Relaxed structures from a DFT study of Bi on W's site in WO3 (P21/c)

They can include metastable forms and reference structures, such as a clean host or a free molecule. Learned potentials proposed many of the starting structures, and made any amorphous part.

A periodic cell (BiO48W15, net moment 1 μB), relaxed in DD-RSH-CAM with forces of up to 0.21 eV/Å left:
64
Lattice="0 -10.3897 0 10.5708 0 0.0118 5.0934 -5.1948 7.7434" pbc="T T T"
O 3.871 -6.698 0.012
O 9.293 -6.706 0.031
O 2.465 -10.652 1.571
O 10.144 -10.203 1.606
W 6.487 -9.209 1.655
O 7.703 -5.269 1.719
O 5.045 -4.99 1.701
W 1.223 -4.018 1.655
W 6.517 -3.889 1.656
O 7.665 -10.524 1.819
O 5.02 -10.219 1.79
O 2.417 -5.348 1.799
O 10.302 -5.005 1.792
Bi 11.793 -9.138 1.904
O 7.966 -7.902 2.041
O 5.415 -7.578 2.04
O 10.667 -2.419 2.047
O 2.708 -2.789 2.081
O 7.961 -2.695 2.102
O 5.359 -2.418 2.094
W 3.824 -11.774 2.182
W 9.23 -11.744 2.179
O 2.814 -7.921 2.163
O 10.633 -7.509 2.216
W 3.97 -6.526 2.187
W 9.101 -6.542 2.203
O 6.436 -9.232 3.82
O 6.447 -4.172 3.792
O 11.722 -4.053 3.833
O 3.772 -11.479 3.884
O 9.223 -11.458 3.881
O 11.725 -9.509 3.926
O 9.003 -6.255 3.904
O 3.957 -6.223 3.892
O 7.669 -12.902 5.507
W 6.402 -8.984 5.527
W 6.529 -3.872 5.487
W 11.69 -3.787 5.538
O 4.979 -13.15 5.636
W 11.806 -9.054 5.634
O 4.953 -7.913 5.648
O 10.272 -7.947 5.607
O 12.935 -7.705 5.557
O 10.238 -13.116 5.66
O 12.924 -12.886 5.672
O 7.635 -7.697 5.668
O 5.215 -10.517 5.915
O 7.807 -10.32 5.896
O 10.492 -5.319 5.917
O 13.098 -5.122 5.906
O 13.12 -10.32 6.019
W 9.154 -6.493 6.042
O 7.812 -5.12 5.986
W 14.444 -11.69 6.066
W 9.08 -11.579 6.06
O 10.492 -10.504 6.067
W 14.383 -6.367 6.06
O 5.223 -5.276 6.066
O 6.425 -13.754 7.612
O 11.637 -14.147 7.684
O 6.366 -8.949 7.688
O 11.667 -8.802 7.679
O 9.126 -6.749 7.738
O 14.234 -6.727 7.737

A periodic cell (BiO48W15, charge -1), relaxed in DD-RSH-CAM with forces of up to 0.20 eV/Å left:
64
Lattice="0 -10.3897 0 10.5708 0 0.0118 5.0934 -5.1948 7.7434" pbc="T T T"
O 3.951 -6.704 0.031
O 9.295 -6.712 0.039
O 4.045 -1.574 0.018
O 9.202 -1.563 0.024
O 2.482 -10.683 1.611
O 10.176 -10.219 1.662
W 6.533 -9.221 1.677
Bi 1.26 -9.104 1.704
W 1.275 -4.026 1.676
W 6.547 -3.891 1.711
O 7.7 -10.542 1.839
O 5.057 -10.222 1.783
O 2.466 -5.365 1.807
O 7.751 -5.275 1.771
O 5.089 -5.003 1.757
O 10.354 -5.01 1.789
O 8.011 -7.917 2.083
O 5.464 -7.594 2.075
O 2.757 -2.812 2.136
O 8.013 -2.699 2.142
O 5.396 -2.414 2.132
O 10.723 -2.436 2.081
W 3.85 -11.77 2.195
W 9.283 -11.756 2.202
O 2.859 -7.932 2.175
O 10.675 -7.504 2.203
W 4.008 -6.548 2.213
W 9.14 -6.546 2.219
O 6.477 -9.274 3.841
O 9.277 -11.463 3.906
O 3.798 -11.427 3.888
O 11.776 -9.426 3.87
O 3.977 -6.254 3.917
O 9.076 -6.256 3.923
O 6.489 -4.141 3.896
O 11.763 -4.1 3.854
O 4.958 -13.096 5.54
O 7.716 -12.858 5.522
W 6.465 -9.012 5.548
W 6.459 -14.13 5.613
W 11.746 -9.001 5.564
O 10.295 -7.947 5.595
O 12.969 -7.718 5.59
W 11.748 -3.823 5.56
O 10.287 -13.141 5.683
O 12.954 -12.898 5.669
O 5.007 -7.939 5.668
O 7.682 -7.71 5.659
O 7.872 -10.319 5.931
O 13.147 -5.137 5.94
O 5.261 -10.52 5.959
O 10.553 -10.516 6.046
O 13.146 -10.315 6.022
O 5.251 -5.313 6.048
O 10.554 -5.341 5.96
O 7.877 -5.122 6.013
W 9.135 -11.61 6.075
W 14.408 -11.608 6.083
W 9.111 -6.401 6.075
W 14.431 -6.406 6.083
O 6.442 -13.877 7.534
O 11.699 -14.141 7.709
O 6.434 -8.935 7.712
O 11.691 -8.827 7.737

A periodic cell (BiO48W15, charge -2, net moment 1 μB), relaxed in DD-RSH-CAM with forces of up to 0.21 eV/Å left:
64
Lattice="0 -10.3897 0 10.5708 0 0.0118 5.0934 -5.1948 7.7434" pbc="T T T"
O 3.916 -6.759 0.015
O 9.4 -6.667 0.04
O 6.597 -3.577 0.008
O 9.193 -1.634 0.01
O 4.164 -1.524 0.012
O 2.526 -10.738 1.502
O 10.053 -10.23 1.576
Bi 1.241 -9.096 1.644
W 6.555 -9.209 1.696
O 7.748 -5.261 1.734
O 5.079 -4.965 1.733
W 1.302 -4.013 1.693
W 6.544 -3.865 1.736
O 2.456 -5.383 1.804
O 7.656 -10.57 1.868
O 5.05 -10.169 1.87
O 10.348 -4.948 1.865
O 8.052 -7.927 2.025
O 5.523 -7.545 2.075
O 2.807 -2.839 2.097
O 8.036 -2.695 2.137
O 10.774 -2.399 2.101
W 9.304 -11.754 2.22
W 3.854 -11.741 2.2
O 2.938 -7.934 2.193
W 4.032 -6.546 2.221
W 9.139 -6.512 2.237
O 5.425 -2.38 2.164
O 10.684 -7.398 2.284
O 3.721 -11.404 3.897
O 9.3 -11.434 3.927
O 6.566 -9.2 3.853
O 3.992 -6.239 3.928
O 8.982 -6.236 3.94
O 6.53 -4.137 3.867
O 11.864 -4.046 3.871
O 11.79 -9.507 3.961
O 4.946 -13.089 5.456
O 7.725 -12.864 5.513
W 11.594 -9.14 5.631
W 6.519 -9.023 5.57
O 10.303 -7.909 5.552
O 12.96 -7.704 5.605
W 6.269 -3.903 5.622
W 11.799 -3.831 5.583
O 10.358 -13.1 5.68
O 5.054 -7.92 5.674
O 7.705 -7.671 5.748
O 12.987 -12.852 5.756
O 5.317 -10.521 5.879
O 7.931 -10.265 5.94
O 10.598 -5.314 5.875
W 9 -11.764 6.039
O 5.258 -5.345 6.002
O 7.921 -5.072 6.046
O 13.216 -5.085 5.973
W 14.406 -11.568 6.083
O 10.559 -10.531 6.091
O 13.219 -10.241 6.097
W 14.287 -6.576 6.055
W 9.117 -6.367 6.073
O 6.474 -13.783 7.424
O 11.678 -14.176 7.715
O 6.411 -8.962 7.718

A periodic cell (BiO48W15, charge -3), relaxed in DD-RSH-CAM with forces of up to 0.19 eV/Å left:
64
Lattice="0 -10.3897 0 10.5708 0 0.0118 5.0934 -5.1948 7.7434" pbc="T T T"
O 9.452 -6.714 0.036
O 6.613 -3.523 0.014
O 2.555 -10.793 1.466
O 9.962 -10.296 1.483
Bi 1.224 -9.079 1.628
W 6.551 -9.201 1.711
O 7.733 -5.262 1.685
O 5.065 -4.936 1.675
W 1.301 -4.009 1.702
O 2.432 -5.406 1.804
W 6.541 -3.86 1.753
O 7.601 -10.594 1.908
O 5.031 -10.136 1.894
O 10.324 -4.9 1.867
O 8.091 -7.957 2.02
O 5.578 -7.494 2.068
O 2.83 -2.867 2.116
O 8.05 -2.704 2.143
O 10.804 -2.384 2.118
W 9.309 -11.759 2.221
W 3.848 -11.739 2.204
O 3.041 -7.949 2.214
W 4.05 -6.54 2.217
O 5.438 -2.362 2.18
W 9.127 -6.496 2.262
O 10.677 -7.276 2.416
O 6.543 -4.147 3.827
O 3.679 -11.382 3.901
O 9.337 -11.382 3.928
O 6.573 -9.186 3.861
O 4.006 -6.199 3.922
O 11.88 -4.058 3.882
O 11.813 -9.576 4.05
O 8.876 -6.201 3.953
O 4.923 -13.103 5.397
O 7.746 -12.858 5.421
O 10.285 -7.919 5.519
W 6.511 -9.023 5.579
O 12.953 -7.695 5.565
W 6.255 -3.899 5.612
W 11.797 -3.835 5.596
O 10.369 -13.1 5.67
W 11.583 -9.144 5.684
O 5.049 -7.929 5.654
O 12.982 -12.852 5.774
O 7.694 -7.676 5.777
O 5.324 -10.535 5.87
O 7.924 -10.269 5.946
O 10.601 -5.324 5.856
W 8.993 -11.767 6.013
W 14.278 -6.585 6.043
O 5.256 -5.349 6.014
O 13.217 -5.088 6.002
W 14.405 -11.574 6.088
W 9.115 -6.372 6.068
O 7.921 -5.083 6.066
O 10.546 -10.527 6.161
O 13.232 -10.248 6.166
O 6.514 -13.74 7.321
O 11.67 -14.189 7.721
O 8.973 -11.991 7.729
O 6.409 -8.958 7.724
O 14.273 -6.906 7.724
O 9.297 -6.738 7.743

A periodic cell (BiO48W15, net moment 1 μB), relaxed in DD-RSH-CAM with forces of up to 0.19 eV/Å left:
64
Lattice="0 -10.3897 0 10.5708 0 0.0118 5.0934 -5.1948 7.7434" pbc="T T T"
O 3.933 -6.724 0.028
O 4.05 -1.563 0.008
O 9.311 -6.718 0.058
O 2.505 -10.644 1.589
O 10.192 -10.215 1.618
W 6.536 -9.225 1.667
O 7.75 -5.261 1.728
O 5.094 -5.01 1.711
W 1.271 -4.031 1.667
W 6.545 -3.897 1.662
O 7.723 -10.531 1.829
O 5.07 -10.235 1.791
O 2.473 -5.356 1.808
O 10.357 -5.025 1.797
Bi 11.823 -9.147 1.922
O 7.996 -7.904 2.081
O 5.451 -7.603 2.062
O 2.748 -2.795 2.113
O 8.001 -2.696 2.109
O 5.397 -2.427 2.106
O 10.714 -2.437 2.071
W 3.858 -11.777 2.2
W 9.274 -11.764 2.195
O 2.838 -7.93 2.183
W 4.01 -6.548 2.203
W 9.133 -6.545 2.225
O 10.658 -7.529 2.269
O 6.483 -9.27 3.836
O 6.478 -4.165 3.802
O 11.774 -4.088 3.849
O 3.814 -11.467 3.9
O 9.268 -11.476 3.899
O 11.772 -9.519 3.946
O 4.004 -6.241 3.908
O 9.022 -6.221 3.924
O 7.714 -12.923 5.538
W 6.468 -9.022 5.542
W 6.466 -3.797 5.49
O 5.009 -13.138 5.609
W 11.739 -8.973 5.633
O 10.302 -7.918 5.577
O 12.98 -7.718 5.576
W 11.758 -3.823 5.553
O 10.305 -13.125 5.673
O 12.982 -12.911 5.674
O 5.015 -7.932 5.661
O 7.691 -7.719 5.663
O 5.256 -10.527 5.945
O 7.857 -10.351 5.909
O 10.524 -5.322 5.941
O 13.149 -5.152 5.923
W 9.141 -11.616 6.076
W 14.4 -11.602 6.102
O 10.533 -10.503 6.077
O 13.154 -10.319 6.06
W 9.09 -6.388 6.074
W 14.45 -6.401 6.075
O 5.276 -5.286 6.072
O 7.828 -5.102 6.064
O 6.432 -13.718 7.638
O 11.697 -14.152 7.699
O 6.426 -8.954 7.702
O 11.69 -8.801 7.685
O 14.298 -6.754 7.752

A periodic cell (BiO48W15, charge +3), relaxed in r2SCAN with forces of up to 0.90 eV/Å left:
64
Lattice="0 -10.3897 0 10.5708 0 0.0118 5.0934 -5.1948 7.7434" pbc="T T T"
O 4.229 -1.764 0.007
O 9.1 -1.602 0.03
O 9.46 -6.896 0.051
O 3.832 -6.756 0.081
O 2.463 -10.555 1.013
O 9.999 -10.043 1.502
O 7.7 -5.334 1.515
W 6.55 -3.953 1.637
O 4.995 -10.162 1.691
W 6.451 -9.053 1.653
O 5.02 -4.932 1.673
O 10.247 -4.904 1.749
W 1.152 -3.851 1.651
O 7.637 -10.51 1.757
O 2.39 -5.292 1.784
O 2.724 -2.651 2.045
Bi 11.705 -9.144 2.132
O 8.039 -7.897 2.15
O 5.42 -7.499 2.094
O 10.704 -2.261 2.089
W 4.016 -11.781 2.176
W 9.106 -11.688 2.22
W 3.844 -6.45 2.206
O 8.015 -2.767 2.204
O 2.879 -8.035 2.255
W 9.139 -6.483 2.277
O 5.474 -2.407 2.365
O 10.758 -7.327 2.45
O 3.741 -11.297 3.841
O 6.453 -9.269 3.801
O 6.596 -4.416 3.772
O 11.746 -4.048 3.808
O 9.142 -11.35 3.938
O 3.913 -6.105 3.926
O 8.925 -6.048 3.969
O 11.836 -9.856 4.058
O 4.918 -13.242 5.418
O 10.266 -8.06 5.431
W 6.403 -3.905 5.418
W 6.403 -8.953 5.521
O 12.894 -7.677 5.491
W 11.673 -3.75 5.531
O 10.159 -13.131 5.593
O 12.888 -12.771 5.628
O 4.896 -7.932 5.588
O 7.601 -7.566 5.621
O 7.55 -12.951 5.674
W 11.909 -9.146 5.736
O 5.301 -10.589 5.935
O 10.547 -5.363 5.946
O 7.848 -10.239 5.982
W 9.297 -6.668 6.025
O 13.135 -5.038 5.995
W 14.477 -11.715 6.1
W 9.073 -11.571 6.122
W 14.357 -6.367 6.094
O 10.554 -10.549 6.232
O 5.297 -5.302 6.191
O 13.262 -10.246 6.286
O 7.815 -5.065 6.486
O 8.111 -14.883 7.718
O 11.639 -13.963 7.673
O 6.327 -8.813 7.663
O 11.632 -8.628 7.681

A periodic cell (BiO48W15, charge +2, atomic moments summing to 0.8 μB), relaxed in r2SCAN with forces of up to 0.94 eV/Å left:
64
Lattice="0 -10.3897 0 10.5708 0 0.0118 5.0934 -5.1948 7.7434" pbc="T T T"
O 3.097 -9.786 0.021
O 9.431 -6.856 0.049
O 9.127 -1.686 0.031
O 3.912 -6.73 0.117
O 2.607 -10.671 1.055
O 7.647 -5.365 1.5
W 6.533 -3.938 1.517
O 4.979 -4.866 1.643
O 5.077 -10.156 1.722
O 9.74 -10.096 1.657
W 6.457 -8.956 1.692
Bi 11.635 -8.959 1.665
W 1.163 -3.868 1.676
O 7.607 -10.564 1.76
O 2.341 -5.307 1.78
O 10.196 -4.838 1.775
O 5.468 -7.449 2.138
O 7.986 -2.813 2.143
O 2.742 -2.688 2.086
O 10.743 -2.234 2.142
W 4.01 -11.785 2.168
O 8.063 -7.905 2.195
W 9.124 -11.758 2.278
W 3.849 -6.415 2.261
W 9.111 -6.417 2.345
O 5.491 -2.399 2.299
O 2.887 -7.902 2.371
O 10.679 -7.252 2.556
O 3.779 -11.318 3.844
O 11.825 -9.64 3.773
O 6.492 -9.286 3.824
O 6.576 -4.381 3.808
O 11.741 -4.085 3.834
O 9.051 -11.497 4.012
O 3.96 -6.007 3.972
O 8.851 -5.97 4.031
O 10.253 -8.055 5.352
O 12.914 -7.677 5.422
O 4.919 -13.237 5.453
W 11.872 -9.138 5.476
W 6.419 -8.975 5.544
W 6.391 -3.92 5.459
O 12.9 -12.806 5.613
O 4.921 -7.929 5.569
O 7.617 -7.598 5.649
W 11.691 -3.777 5.559
O 10.165 -13.185 5.657
O 7.547 -12.981 5.805
O 5.308 -10.582 5.952
O 7.858 -10.257 6.034
W 9.303 -6.668 6.038
O 10.579 -5.393 5.984
W 14.456 -11.688 6.087
W 9.087 -11.595 6.138
O 10.572 -10.567 6.066
O 13.225 -10.265 6.106
W 14.361 -6.4 6.114
O 13.136 -5.064 6.061
O 5.301 -5.304 6.273
O 7.851 -5.123 6.502
O 11.639 -8.682 7.565
O 11.677 -13.918 7.705
O 6.316 -8.8 7.689
O 9.372 -7.037 7.738

A periodic cell (BiO48W15, charge +3), relaxed in r2SCAN with forces of up to 0.84 eV/Å left:
64
Lattice="0 -10.3897 0 10.5708 0 0.0118 5.0934 -5.1948 7.7434" pbc="T T T"
O 9.107 -1.606 0.028
O 9.449 -6.891 0.05
O 3.829 -6.758 0.083
O 2.446 -10.605 1.039
O 9.987 -10.024 1.527
O 7.699 -5.338 1.518
W 6.551 -3.949 1.629
O 7.646 -10.509 1.75
O 4.992 -10.15 1.699
W 6.456 -9.06 1.66
O 5.021 -4.931 1.663
O 10.248 -4.905 1.747
W 1.163 -3.864 1.658
O 2.389 -5.303 1.787
Bi 11.712 -9.145 2.117
O 5.429 -7.492 2.1
O 2.724 -2.663 2.062
O 10.703 -2.263 2.1
W 4.002 -11.773 2.176
W 9.114 -11.694 2.224
O 8.049 -7.901 2.154
W 3.857 -6.455 2.211
O 8.008 -2.765 2.203
O 2.874 -8.033 2.276
W 9.142 -6.482 2.269
O 5.467 -2.4 2.336
O 10.772 -7.328 2.43
O 3.743 -11.295 3.846
O 6.454 -9.271 3.804
O 6.584 -4.405 3.764
O 11.745 -4.053 3.814
O 9.135 -11.361 3.944
O 3.923 -6.099 3.931
O 11.825 -9.844 4.041
O 8.938 -6.049 3.966
O 4.901 -13.246 5.416
O 10.261 -8.062 5.427
W 6.392 -3.901 5.412
W 6.403 -8.954 5.522
O 12.89 -7.668 5.48
W 11.668 -3.751 5.536
O 10.149 -13.138 5.595
O 12.877 -12.764 5.631
O 4.894 -7.937 5.592
O 7.599 -7.567 5.614
O 7.528 -12.941 5.686
W 11.909 -9.137 5.727
O 5.306 -10.595 5.939
O 10.553 -5.366 5.945
O 7.854 -10.236 5.985
W 9.291 -6.667 6.016
O 13.142 -5.034 6.002
W 14.472 -11.716 6.092
W 9.076 -11.567 6.125
W 14.36 -6.364 6.096
O 10.564 -10.553 6.227
O 5.309 -5.299 6.206
O 13.269 -10.232 6.269
O 7.833 -5.047 6.474
O 8.128 -14.907 7.714
O 11.637 -13.96 7.679
O 6.336 -8.814 7.67
O 11.637 -8.632 7.669
O 9.298 -6.946 7.745

A periodic cell (BiO48W15, charge +2, atomic moments summing to 0.9 μB), relaxed in r2SCAN with forces of up to 0.90 eV/Å left:
64
Lattice="0 -10.3897 0 10.5708 0 0.0118 5.0934 -5.1948 7.7434" pbc="T T T"
O 3.118 -9.796 0.013
O 9.419 -6.852 0.048
O 9.135 -1.685 0.027
O 3.919 -6.725 0.116
O 2.578 -10.701 1.073
O 7.651 -5.368 1.499
W 6.541 -3.943 1.512
O 9.766 -10.099 1.64
Bi 1.088 -8.952 1.625
O 4.985 -4.876 1.65
O 5.079 -10.163 1.732
W 6.449 -8.953 1.701
W 1.158 -3.865 1.685
O 7.628 -10.548 1.755
O 2.341 -5.315 1.784
O 10.196 -4.844 1.774
O 5.466 -7.452 2.148
O 7.988 -2.8 2.131
O 2.749 -2.714 2.118
W 4.006 -11.792 2.174
O 8.065 -7.912 2.198
O 10.743 -2.244 2.162
W 9.127 -11.746 2.271
W 3.841 -6.407 2.266
W 9.117 -6.429 2.342
O 5.492 -2.403 2.284
O 2.894 -7.909 2.379
O 10.687 -7.253 2.548
O 11.828 -9.624 3.761
O 6.496 -9.296 3.831
O 6.585 -4.36 3.794
O 11.737 -4.097 3.843
O 3.785 -11.323 3.853
O 9.037 -11.485 4.006
O 3.96 -6.001 3.977
O 8.868 -5.976 4.034
O 4.908 -13.234 5.438
O 10.245 -8.062 5.356
O 12.91 -7.665 5.424
W 6.38 -3.913 5.446
W 11.873 -9.133 5.468
W 6.418 -8.973 5.545
O 10.15 -13.19 5.645
O 12.889 -12.805 5.622
O 4.918 -7.932 5.572
O 7.613 -7.596 5.642
W 11.681 -3.779 5.564
O 7.522 -12.968 5.823
O 5.311 -10.585 5.962
O 10.582 -10.577 6.045
O 7.863 -10.251 6.044
W 9.296 -6.673 6.033
O 10.579 -5.397 5.992
W 14.45 -11.685 6.08
W 9.087 -11.589 6.137
O 13.229 -10.258 6.094
W 14.36 -6.395 6.112
O 13.138 -5.06 6.07
O 5.312 -5.298 6.269
O 7.868 -5.098 6.497
O 11.636 -8.7 7.555
O 11.655 -13.916 7.711
O 6.326 -8.793 7.698
O 9.343 -7.032 7.74

A periodic cell (BiO48W15, charge +1), relaxed in r2SCAN with forces of up to 0.43 eV/Å left:
64
Lattice="0 -10.3897 0 10.5708 0 0.0118 5.0934 -5.1948 7.7434" pbc="T T T"
O 9.396 -6.861 0.048
O 9.187 -1.619 0.037
O 4.024 -6.703 0.104
O 2.519 -10.671 1.016
Bi 1.138 -8.816 1.48
O 7.623 -5.38 1.502
W 6.576 -3.897 1.515
O 7.554 -10.589 1.719
W 6.503 -9.143 1.694
O 4.981 -4.829 1.712
W 1.19 -3.958 1.683
O 10.035 -10.16 1.803
O 4.935 -10.108 1.793
O 2.366 -5.324 1.754
O 10.19 -4.909 1.787
O 7.963 -2.773 2.062
O 2.69 -2.688 2.088
W 3.952 -11.762 2.177
O 8.046 -7.952 2.16
O 5.522 -7.46 2.217
O 10.674 -2.364 2.234
W 9.204 -11.693 2.256
W 4.019 -6.45 2.289
W 9.077 -6.457 2.337
O 5.437 -2.358 2.257
O 2.899 -7.842 2.366
O 10.63 -7.312 2.582
O 11.916 -9.53 3.734
O 6.623 -4.29 3.802
O 3.728 -11.357 3.878
O 6.499 -9.339 3.853
O 11.773 -4.133 3.861
O 8.973 -11.483 3.996
O 4.008 -5.996 4.013
O 8.819 -6.007 4.032
O 4.869 -13.236 5.434
W 11.877 -9.103 5.43
O 10.224 -8.08 5.355
O 12.902 -7.616 5.453
W 6.371 -3.873 5.452
O 10.109 -13.218 5.599
W 6.397 -8.99 5.567
O 4.9 -7.951 5.58
W 11.653 -3.785 5.573
O 12.836 -12.786 5.664
O 7.586 -7.601 5.651
O 7.484 -12.92 5.897
O 5.315 -10.617 5.964
O 10.617 -10.595 5.958
W 9.273 -6.676 6.016
O 10.591 -5.434 5.958
W 14.415 -11.674 6.08
W 9.105 -11.576 6.119
O 7.892 -10.23 6.076
O 13.245 -10.223 6.094
W 14.367 -6.369 6.098
O 13.161 -5.028 6.087
O 5.344 -5.284 6.266
O 7.893 -5.07 6.45
O 11.613 -8.715 7.547
O 8.259 -14.984 7.737
O 11.579 -13.989 7.708
O 6.289 -8.821 7.695
O 9.312 -7.009 7.728
